{"compound": "LiZrCo4", "space_group": "F-43m, No. 216", "method": "PBE", "maximum on-site magnetic moment [μB]": 1.27, "magnetization [T]": 0.65, "magnitude of the spin polarization at the Fermi level [%]": 65, "energy gain of the FM state over the most stable alternative spin configuration [meV per magnetic atom]": 24}
{"compound": "FeHfCl6", "space_group": "P-31c", "method": "r²SCAN+rVV10", "maximum on-site magnetic moment [μB]": 3.53, "magnetization [T]": 0.00, "energy gain of the FM state over the most stable alternative spin configuration [meV per magnetic atom]": -1}
{"compound": "Cs2CaFeZr2F14", "space_group": "Amm2", "method": "r²SCAN+U", "remark": "the magnetic order is undecided", "maximum on-site magnetic moment [μB]": 3.54, "magnetization [T]": 0.00, "energy gain of the FM state over the most stable alternative spin configuration [meV per magnetic atom]": 0.0}
{"compound": "Li2EuRh2", "space_group": "I4/mmm, No. 139", "method": "r²SCAN", "maximum on-site magnetic moment [μB]": 6.63, "magnetization [T]": 0.75, "magnitude of the spin polarization at the Fermi level [%]": 73, "energy gain of the FM state over the most stable alternative spin configuration [meV per magnetic atom]": 12}
{"compound": "Eu2IBrF2", "space_group": "P4mm, No. 99", "method": "r²SCAN+rVV10", "remark": "the magnetic order is undecided", "maximum on-site magnetic moment [μB]": 6.78, "magnetization [T]": 1.17, "energy gain of the FM state over the most stable alternative spin configuration [meV per magnetic atom]": 0.0}
{"compound": "KCrCl3", "space_group": "P212121, No. 19", "method": "r²SCAN+U", "maximum on-site magnetic moment [μB]": 3.45, "magnetization [T]": 0.38, "energy gain of the FM state over the most stable alternative spin configuration [meV per magnetic atom]": 1}
{"compound": "WBO4", "space_group": "I41/a, No. 88", "method": "r²SCAN", "maximum on-site magnetic moment [μB]": 0.49, "magnetization [T]": 0.00, "energy gain of the FM state over the most stable alternative spin configuration [meV per magnetic atom]": -16}
{"compound": "MgMn6Zn2Sn4", "space_group": "Amm2", "method": "r²SCAN", "remark": "the magnetic order is undecided", "maximum on-site magnetic moment [μB]": 3.71, "magnetization [T]": 0.00, "magnitude of the spin polarization at the Fermi level [%]": 0.0, "energy gain of the FM state over the most stable alternative spin configuration [meV per magnetic atom]": -3.5}
{"compound": "GaV4Se8", "space_group": "R3m", "method": "PBE", "maximum on-site magnetic moment [μB]": 1.42, "magnetization [T]": 0.04, "measured": "saturation moment per atom 0.06538 μB (rhombohedral distorted lacunar spinel, 1.8 K, SQUID magnetometry)"}
{"compound": "MnPdF4", "space_group": "Pmmm", "method": "r²SCAN+U", "maximum on-site magnetic moment [μB]": 4.26, "magnetization [T]": 0.00, "energy gain of the FM state over the most stable alternative spin configuration [meV per magnetic atom]": -81}
{"compound": "Bi2MnGaO6", "space_group": "Pc, No. 7", "method": "r²SCAN+U+rVV10", "maximum on-site magnetic moment [μB]": 3.26, "magnetization [T]": 0.36, "energy gain of the FM state over the most stable alternative spin configuration [meV per magnetic atom]": 5}
{"compound": "FeGaO3", "space_group": "Cm, No. 8", "method": "r²SCAN", "maximum on-site magnetic moment [μB]": 3.78, "magnetization [T]": 0.00, "energy gain of the FM state over the most stable alternative spin configuration [meV per magnetic atom]": -247, "measured": "FeGaO3 (Pc2_1n, Pna21): ordered moment 4.5 μB (for Fe, Fe2 site); FeGaO3 (orthorhombic Pc2_1n, Pna21): saturation moment per atom 0.09 μB (ceramic, 5 K, vibrating sample magnetometry)"}
{"compound": "PbNi3Mn4O12", "space_group": "Im-3, No. 204", "method": "r²SCAN", "maximum on-site magnetic moment [μB]": 2.47}
{"compound": "U2NiSi3", "space_group": "P6/mmm", "method": "r²SCAN", "maximum on-site magnetic moment [μB]": 2.32, "magnetization [T]": 0.00, "magnitude of the spin polarization at the Fermi level [%]": 0.0, "energy gain of the FM state over the most stable alternative spin configuration [meV per magnetic atom]": -24}
{"compound": "LiGdSn", "space_group": "P-62m", "method": "r²SCAN", "maximum on-site magnetic moment [μB]": 7.16, "magnetization [T]": 0.00, "magnitude of the spin polarization at the Fermi level [%]": 0.0, "energy gain of the FM state over the most stable alternative spin configuration [meV per magnetic atom]": -18}
{"compound": "Ra2CoPoO6", "space_group": "Fm-3m, No. 225", "method": "r²SCAN+U", "remark": "the magnetic order is undecided", "maximum on-site magnetic moment [μB]": 2.57, "magnetization [T]": 0.00, "magnitude of the spin polarization at the Fermi level [%]": 0.0}
{"compound": "CeFeO3", "space_group": "Pnma, No. 62", "method": "r²SCANh", "maximum on-site magnetic moment [μB]": 3.92, "magnetization [T]": 0.00}
{"compound": "MnCo", "space_group": "I41/amd", "method": "PBE", "maximum on-site magnetic moment [μB]": 2.25, "magnetization [T]": 0.00, "magnitude of the spin polarization at the Fermi level [%]": 0.0, "energy gain of the FM state over the most stable alternative spin configuration [meV per magnetic atom]": -196}
{"compound": "CoWN2", "space_group": "R3m, No. 160", "method": "r²SCAN", "maximum on-site magnetic moment [μB]": 2.32, "magnetization [T]": 0.00, "energy gain of the FM state over the most stable alternative spin configuration [meV per magnetic atom]": -36}
{"compound": "CrO2", "space_group": "Pa-3, No. 205", "method": "r²SCAN", "maximum on-site magnetic moment [μB]": 2.04, "magnetization [T]": 0.89, "magnitude of the spin polarization at the Fermi level [%]": 100, "energy gain of the FM state over the most stable alternative spin configuration [meV per magnetic atom]": 93, "measured": "CrO2 (rutile, P42/mnm): saturation magnetisation 0.615 T (293 K)"}
{"compound": "Na2Fe5O8", "space_group": "P2/m, No. 10", "method": "r²SCAN", "remark": "the magnetic order is undecided", "maximum on-site magnetic moment [μB]": 3.83, "magnetization [T]": 0.00, "magnitude of the spin polarization at the Fermi level [%]": 0.0, "energy gain of the FM state over the most stable alternative spin configuration [meV per magnetic atom]": -50.6}
{"compound": "CaFeVO5", "space_group": "C2/c", "method": "r²SCAN", "maximum on-site magnetic moment [μB]": 3.65, "magnetization [T]": 0.00, "energy gain of the FM state over the most stable alternative spin configuration [meV per magnetic atom]": -231}
{"compound": "NbVO2", "space_group": "R-3m", "method": "r²SCAN", "maximum on-site magnetic moment [μB]": 1.06, "magnetization [T]": 0.10, "magnitude of the spin polarization at the Fermi level [%]": 19, "energy gain of the FM state over the most stable alternative spin configuration [meV per magnetic atom]": -49}
{"compound": "Mn3InB", "space_group": "Pm-3m, No. 221", "method": "r²SCAN", "maximum on-site magnetic moment [μB]": 3.17, "magnetization [T]": 1.64, "magnitude of the spin polarization at the Fermi level [%]": 24, "energy gain of the FM state over the most stable alternative spin configuration [meV per magnetic atom]": 64}
{"compound": "CrNbVO6", "space_group": "Cm, No. 8", "method": "r²SCAN", "maximum on-site magnetic moment [μB]": 2.36, "magnetization [T]": 0.49, "energy gain of the FM state over the most stable alternative spin configuration [meV per magnetic atom]": 6}
{"compound": "RbAg2FeV2O8", "space_group": "P-3, No. 147", "method": "r²SCAN", "maximum on-site magnetic moment [μB]": 3.92, "magnetization [T]": 0.00, "energy gain of the FM state over the most stable alternative spin configuration [meV per magnetic atom]": -5, "measured": "ordered moment 3.3 μB (for Fe, 1.5 K, neutron powder diffraction)"}
{"compound": "CrThS3", "space_group": "Pnma", "method": "PBEsol", "maximum on-site magnetic moment [μB]": 2.63, "magnetization [T]": 0.00, "magnitude of the spin polarization at the Fermi level [%]": 0.0, "energy gain of the FM state over the most stable alternative spin configuration [meV per magnetic atom]": -67}
{"compound": "Ba3SnN", "space_group": "P4/mmm, No. 123", "method": "PBE", "maximum on-site magnetic moment [μB]": 0.26, "magnetization [T]": 0.03, "magnitude of the spin polarization at the Fermi level [%]": 28, "energy gain of the FM state over the most stable alternative spin configuration [meV per magnetic atom]": 0.0}
{"compound": "zircon-type SmCrO4", "method": "r²SCAN+U", "remark": "4f moments left out", "maximum on-site magnetic moment [μB]": 0.79, "magnetization [T]": 0.14, "energy gain of the FM state over the most stable alternative spin configuration [meV per magnetic atom]": 4}
{"compound": "BaMnN2", "space_group": "Cmce, No. 64", "method": "r²SCAN", "maximum on-site magnetic moment [μB]": 1.93, "magnetization [T]": 0.00, "magnitude of the spin polarization at the Fermi level [%]": 0.0, "energy gain of the FM state over the most stable alternative spin configuration [meV per magnetic atom]": -128}
{"compound": "Li2MnCl4", "space_group": "R3m, No. 160", "method": "r²SCAN+U+rVV10", "maximum on-site magnetic moment [μB]": 4.46, "magnetization [T]": 0.00, "energy gain of the FM state over the most stable alternative spin configuration [meV per magnetic atom]": -14}
{"compound": "Mg3Mn3V2S8", "space_group": "P-3m1, No. 164", "method": "r²SCAN", "maximum on-site magnetic moment [μB]": 4.33, "magnetization [T]": 0.00, "energy gain of the FM state over the most stable alternative spin configuration [meV per magnetic atom]": -124.9}